1. SrAl2O4 (Ama2, #40): hybrid DFT (HSE06) calculated bandgap 5.57 eV; vs experimental value: SrAl2O4 (P21): band gap 6.5 eV
2. CoZn6Pd (P4/mmm, #123), at 10 GPa: DFT-PBEsol calculated bandgap 0.00 eV